## Ca2Rh3Ni (R-3m)
PET-OMat-S (machine-learned potential) results
remark: without LO-TO splitting
highest-frequency Γ mode without LO–TO splitting: 252 cm-1

## MgCd3O4 (P-43m)
PBEsol results
remark: without LO-TO splitting
highest-frequency Γ mode without LO–TO splitting: 490 cm-1

## In2BiSbS6 (Pmn21), +0.75% biaxial strain in the (100) plane
r2SCAN results
remark: without LO-TO splitting
highest-frequency Γ mode without LO–TO splitting: 324 cm-1

## A15 Mo3Sn, biaxially strained by -2% in the (001) plane
HISS results
remark: without LO-TO splitting
highest-frequency Γ mode without LO–TO splitting: 281 cm-1

## Fr2KScBr2Cl4 (I4/mmm)
PBEsol results
remark: without LO-TO splitting
highest-frequency Γ mode without LO–TO splitting: 303 cm-1

## copper germanium sulfide (Imm2)
r2SCAN results
remark: without LO-TO splitting
highest-frequency Γ mode without LO–TO splitting: 397 cm-1

## Ti2PtPd (Cmmm)
PET-MAD-S 1.6 (machine-learned potential) results
remark: without LO-TO splitting
highest-frequency Γ mode without LO–TO splitting: 254 cm-1

## InCu4Sn (F-43m)
PBEsol results
remark: without LO-TO splitting
highest-frequency Γ mode without LO–TO splitting: 285 cm-1

## SrIrGe2 (R-3m), biaxially strained by +2.25% in the (0001) plane
HSE12s results
remark: without LO-TO splitting
highest-frequency Γ mode without LO–TO splitting: 185 cm-1

## BaPdCuGa (R3m), biaxially strained by +1.5% in the (0001) plane
r2SCAN results
remark: without LO-TO splitting
highest-frequency Γ mode without LO–TO splitting: 185 cm-1

## GeSb2Te4 (R3m), +1.5% shear strain between [1-100] and [0001]
r2SCAN+rVV10 results
remark: without LO-TO splitting
highest-frequency Γ mode without LO–TO splitting: 186 cm-1
expt.: GeSb2Te4 (alloy, R-3m): highest zone-centre phonon = 172.5 cm⁻¹ (film, Raman scattering at 633 nm)

## YScCu2Ga2 (P-3m1)
SevenNet-0 (machine-learned potential) results
remark: without LO-TO splitting
highest-frequency Γ mode without LO–TO splitting: 193 cm-1

## Pd9InSb2 (P-3m1)
r2SCAN results
remark: without LO-TO splitting
highest-frequency Γ mode without LO–TO splitting: 196 cm-1

## ZrTiZn (I4mm)
HSE06 results
remark: without LO-TO splitting
highest-frequency Γ mode without LO–TO splitting: 261 cm-1

## Pb3Sn3Se2Te4 (C2/m)
PBEsol results
remark: without LO-TO splitting
highest-frequency Γ mode without LO–TO splitting: 121 cm-1

## SnB2TiS6 (R-3), biaxially strained by -0.5% in the (0001) plane
HSE06 results
remark: without LO-TO splitting
highest-frequency Γ mode without LO–TO splitting: 836 cm-1